Q: What does PBEsol+D3(BJ) give for Li substituting for Zn in β-brass (CuZn) (Pm-3m) (6.25% Li)?
A: The near-Fermi-level density of states (DOS, window half-width ≈ 0.4 eV) is 0.255 states/eV per atom.

Q: What does PW91 give for a substitutional Ti impurity at the In site in tetragonal Ga$_{2}$InAs$_{3}$ (I$\bar{4}$m2, tetragonal) (1 out of 5)?
A: The net magnetic moment of the simulation cell (spin only) is 0.926 μ_B and the maximum site-projected spin moment is 0.615 μ_B.

Task: estimate the DFT (PBEsol) result for ordered InGa₀.₅Al₀.₅O₃ (No. 187).
Answer: a-axis length 3.294 Å and c 11.98 Å

Task: estimate the DFT (PBE) result for orthorhombic Pd$_{2}$NiCs$_{2}$Se$_{4}$ (Fmmm, orthorhombic).
Answer: compression modulus 16 GPa

Task: estimate the DFT (PBEsol) result for the (110) facet of tetragonal Mo$_{2}$W (I4/mmm, tetragonal) (4.4 Å thick film).
Answer: γ$_{surf}$ 3.15 J/m^2

Q: What does r2SCAN+D3(BJ) give for rhombohedral GaBP$_{2}$ (R3m, rhombohedral)?
A: The a-axis length is 3.511 Å and the c is 17.55 Å.

Q: What does DFT (PBEsol) give for the (10$\bar{1}$0) facet of hexagonal close-packed aluminium (12.3 Å thick film)?
A: The mean distance to the closest neighbouring atom is 2.795 Å, the film thickness measured between the outermost atomic centers is 10.36 Å and the shortest interatomic distance is 2.783 Å.

Task: estimate the DFT (PBEsol) result for a neutral Na-on-As antisite in NaFeAs (P4/nmm) (24-atom cell) (remark: doubtful).
Answer: average outward breathing displacement of the defect's nearest neighbours -0.093 Å and maximum host-atom displacement 0.287 Å

Q: What does Stillinger-Weber (force field) give for monoclinic Hg$_{3}$CdZn$_{2}$Te$_{6}$ (Cm, monoclinic)?
A: The G$_{H}$ is 17.28 GPa, the VRH Young's modulus is 46.07 GPa, the highest zone-center phonon frequency of the computed cell is 259.2 cm-1, the ΔE$_{mix}$ vs. Cm ZnHgTe$_{2}$ and Cm CdHgTe$_{2}$ is 4.414 meV atom⁻¹, the Poisson's ratio (Voigt–Reuss–Hill average) is 0.333 and the polycrystalline longitudinal elastic wave velocity v$_{l}$ is 3.141 km s⁻¹.

Q: What does r2SCAN+rVV10 give for a neutral Sb vacancy (site 2 of 2) in rhombohedral SbNiO$_{3}$ (R3, rhombohedral) (40 atoms per supercell) (remark: doubtful)?
A: The net magnetic moment of the simulation cell (spin only) is 0.098 μ_B and the maximum site-projected spin moment is 1.633 μ_B.

Task: estimate the PET-OMat-S (machine-learned potential) result for orthorhombic NiPdGeSi (Pmn2$_{1}$, orthorhombic).
Answer: lowest ω$_{opt}$(Γ) (< 0 if imaginary) 94.40 cm-1

Q: What does DFT (PBEsol) give for the (11$\bar{2}$0) facet of rhombohedral GdRbS$_{2}$ (R$\bar{3}$m, rhombohedral) (6.1 Å thick film)?
A: The maximum site-projected spin moment is 6.772 μ_B.

Task: estimate the DFT (PBEsol) result for ilmenite lithium metaniobate.
Answer: a-axis length 5.193 Å, c 14.16 Å, crystallographic density D$_{x}$ 4.456 g/cm³, mean distance to the closest neighbouring atom 1.936 Å and shortest interatomic distance 1.887 Å
Experiment gives it a = 5.212, c = 14.356 Å (diffraction). Experiment gives LiNbO3 (trigonal 3m, R3c) a density of 4.64 g/cm³ (single crystal).

Task: estimate the vdW-DF-cx result for a neutral N vacancy (next to 3 In and 3 Sc) in YSc2In2N5 (R3m) (30-atom cell, from the pure elements) (remark: doubtful: it includes the strain energy of another functional's geometry).
Answer: formation enthalpy 2.66 eV

Task: estimate the optB88-vdW result for the (001) surface of MoGeSi (Cmcm) (11.6 Å film).
Answer: near-Fermi-level density of states (DOS, window half-width ≈ 0.2 eV) 0.566 states/eV per atom

Q: What does DFT (PBEsol) give for a substitutional F impurity at the O site (site 1 of 3) in monoclinic Te$_{2}$GeO$_{6}$ (P2$_{1}$/c, monoclinic) (F doping level: 4.17%)?
A: The net magnetic moment of the simulation cell (spin only) is 1 μ_B and the maximum site-projected spin moment is 0.123 μ_B.

Q: What does DFT (LDA) give for Ag (Fm-3m)?
A: The near-Fermi-level density of states (DOS, window half-width ≈ 0.4 eV) is 0.264 states/eV per atom, the G$_{H}$ is 38.77 GPa, the VRH Young's modulus is 106.3 GPa, the single-crystal elastic constant C11 is 162.4 GPa, the single-crystal elastic constant C12 is 125.1 GPa and the single-crystal elastic constant C44 is 62.96 GPa.
In the lab, Ag (Fm-3m) shows a shear modulus of 27 GPa (isotropic), a Young's modulus of 75 GPa (annealed), a C11 of 124 GPa (single crystal, 300 K), a C12 of 91.5 GPa (single crystal, 293 K, ultrasonic) and a C44 of 46 GPa (fcc, single crystal).

Task: estimate the DFT (PBEsol) result for a neutral P-on-In antisite defect in WZ indium monophosphide (36 atoms per supercell).
Answer: average outward breathing displacement of the defect's nearest neighbours -0.157 Å and maximum host-atom displacement 0.227 Å

Task: estimate the DFT (r2SCAN) result for L12 AlZr$_{3}$ (remark: doubtful: it includes the strain energy of another functional's geometry).
Answer: E$_{f}$ -0.31 eV atom⁻¹

Q: What does AM05 give for a neutral Si interstitial in GeSi3 (Pmn21) (under +1.5% of biaxial strain in the (001) plane, 32-atom cell, Si-rich) (remark: doubtful: it includes the strain energy of another functional's geometry)?
A: The formation enthalpy is 3.12 eV.

Q: What does DFT (r2SCAN) give for the (11$\bar{2}$0) facet of Zr$_{2}$CSn MAX phase (8.4 Å thick film)?
A: The near-Fermi-level density of states (DOS, window half-width ≈ 0.2 eV) is 0.461 states/eV per atom.

Task: estimate the DFT (PBEsol) result for a substitutional As impurity at the Si site in C11b tungsten silicide (As doping level: 5.56%).
Answer: near-Fermi-level density of states (DOS, window half-width ≈ 0.4 eV) 0.175 states/eV per atom

Task: estimate the revPBE+D3 result for ZnAl2O4 spinel (Fd-3m) (remark: doubtful: it includes the strain energy of another functional's geometry).
Answer: E$_{f}$ -2.69 eV atom⁻¹
As measured, it has a formation enthalpy of -493.6 kcal/mol (gahnite, 298 K).

Task: estimate the DFT (PBE) result for trigonal Ga$_{2}$PN (P3m1, trigonal).
Answer: theoretical electronic band gap 0.00 eV